Calculated properties

Ga₃Al₃PAs₅ (No. 156) by PET-OMat-S+D3(BJ) (machine-learned potential) -> elastic constant C44 36.42 GPa, Poisson's ratio (Hill average) 0.260, Vickers hardness (empirical estimate) 6.221 GPa, longitudinal speed of sound in a polycrystal 5.434 km/s, transverse speed of sound in a polycrystal 3.096 km/s, elastic Debye temperature 363.4 K
ordered W₀.₅Mo₀.₅Al₅ (No. 149) by EAM (force field) -> elastic constant C44 14.71 GPa
Fe₈CoNi₃ (No. 164) by SevenNet-0 (machine-learned potential) -> elastic constant C44 53.91 GPa, Poisson's ratio (Hill average) 0.380, longitudinal speed of sound in a polycrystal 6.207 km/s, transverse speed of sound in a polycrystal 2.730 km/s, elastic Debye temperature 420.5 K
Li2CrTe2 (P-4m2) by PET-OMat-S (machine-learned potential) -> elastic constant C44 4.30 GPa, Poisson's ratio (Hill average) 0.363, longitudinal speed of sound in a polycrystal 2.782 km/s, transverse speed of sound in a polycrystal 1.291 km/s, elastic Debye temperature 145.0 K
B4 MgO by PET-OMAD-S (machine-learned potential) -> elastic constant C44 58.50 GPa, Poisson's ratio (Hill average) 0.339, longitudinal speed of sound in a polycrystal 7.778 km/s, transverse speed of sound in a polycrystal 3.840 km/s, elastic Debye temperature 562.1 K [experiment: MgO (Fm-3m): longitudinal speed of sound = 9.771 km/s (polycrystal, 99.95% dense, 295 K, ultrasonic interferometry), Debye temperature = 942 K (from elastic constants, from Voigt-Reuss-Hill speeds of measured elastic constants); MgO (periclase, Fm-3m): transverse speed of sound = 6.01 km/s (298 K, isotropic average from elastic moduli); MgO (phase not stated): Poisson's ratio = 0.18 (zero pressure)]
Fe₃SeO₆ (No. 146) by PET-OMat-S (machine-learned potential) -> elastic constant C44 52.26 GPa, Poisson's ratio (Hill average) 0.208, longitudinal speed of sound in a polycrystal 5.300 km/s, transverse speed of sound in a polycrystal 3.217 km/s, elastic Debye temperature 471.4 K
TaWMoP₃ (No. 156) by PET-MAD-S 1.6 (machine-learned potential) -> elastic constant C44 149.1 GPa
SiC (No. 187) by MACE-MPA-0 (machine-learned potential) -> elastic constant C44 80.58 GPa
Ca₂F₃Cl (No. 160) by SevenNet-0 (machine-learned potential) -> elastic constant C44 21.53 GPa, Poisson's ratio (Hill average) 0.298, longitudinal speed of sound in a polycrystal 5.346 km/s, transverse speed of sound in a polycrystal 2.866 km/s, elastic Debye temperature 368.6 K
MoFeB (No. 189) by MACE-MPA-0 (machine-learned potential) -> elastic constant C44 182.4 GPa, Poisson's ratio (Hill average) 0.297, longitudinal speed of sound in a polycrystal 6.960 km/s, transverse speed of sound in a polycrystal 3.737 km/s, elastic Debye temperature 572.0 K
ordered Sc₀.₈Al₀.₂N (No. 166) by SevenNet-l3i5+D3(BJ) (machine-learned potential) -> elastic constant C44 128.4 GPa, Poisson's ratio (Hill average) 0.250, longitudinal speed of sound in a polycrystal 9.391 km/s, transverse speed of sound in a polycrystal 5.422 km/s, elastic Debye temperature 815.6 K
HfTa₂CN₂ (No. 164) by MACE-MPA-0 (machine-learned potential) -> elastic constant C44 157.5 GPa
ZnGeN2 (R3m) by PBE -> elastic constant C44 67.26 GPa
CoCu₂Al (No. 160) by MACE-MPA-0 (machine-learned potential) -> elastic constant C44 50.93 GPa, Poisson's ratio (Hill average) 0.326, longitudinal speed of sound in a polycrystal 5.271 km/s, transverse speed of sound in a polycrystal 2.679 km/s, elastic Debye temperature 388.6 K
Li₂Mg₂CO (No. 160) by PBEsol -> elastic constant C44 68.39 GPa
Sn3S2Se (P-3m1) by LDA -> elastic constant C44 54.86 GPa, Poisson's ratio (Hill average) 0.279, longitudinal speed of sound in a polycrystal 4.333 km/s, transverse speed of sound in a polycrystal 2.400 km/s, elastic Debye temperature 274.1 K
MgCd₂ZnO₄ (No. 156) by SevenNet-l3i5 (machine-learned potential) -> elastic constant C44 24.51 GPa, Poisson's ratio (Hill average) 0.376, longitudinal speed of sound in a polycrystal 5.160 km/s, transverse speed of sound in a polycrystal 2.302 km/s, elastic Debye temperature 316.1 K
TaWCo₆ (No. 187) by MACE-MPA-0 (machine-learned potential) -> elastic constant C44 90.26 GPa, Poisson's ratio (Hill average) 0.304, longitudinal speed of sound in a polycrystal 5.590 km/s, transverse speed of sound in a polycrystal 2.965 km/s, elastic Debye temperature 431.9 K
TaW₂N₃ (No. 187) by PET-OMat-S (machine-learned potential) -> elastic constant C44 107.3 GPa, Poisson's ratio (Hill average) 0.311, longitudinal speed of sound in a polycrystal 5.905 km/s, transverse speed of sound in a polycrystal 3.093 km/s, elastic Debye temperature 469.2 K
Ca6PAs3 (R-3m) by PET-MAD-S 1.6 (machine-learned potential) -> elastic constant C44 23.00 GPa
SbInSe₂Te (No. 160) by SevenNet-l3i5+D3(BJ) (machine-learned potential) -> elastic constant C44 21.37 GPa, Poisson's ratio (Hill average) 0.373
Na2Cd3Te4 (P-43m) by PBEsol -> elastic constant C44 8.31 GPa
ordered CdS₀.₅Te₀.₅ (No. 156) by PET-OMat-S+D3(BJ) (machine-learned potential) -> elastic constant C44 9.25 GPa, Poisson's ratio (Hill average) 0.385, longitudinal speed of sound in a polycrystal 3.422 km/s, transverse speed of sound in a polycrystal 1.481 km/s, elastic Debye temperature 160.8 K
CdSnSTe (No. 123) by PET-OMat-S (machine-learned potential) -> elastic constant C44 16.46 GPa, Poisson's ratio (Hill average) 0.292, longitudinal speed of sound in a polycrystal 3.634 km/s, transverse speed of sound in a polycrystal 1.970 km/s, elastic Debye temperature 217.5 K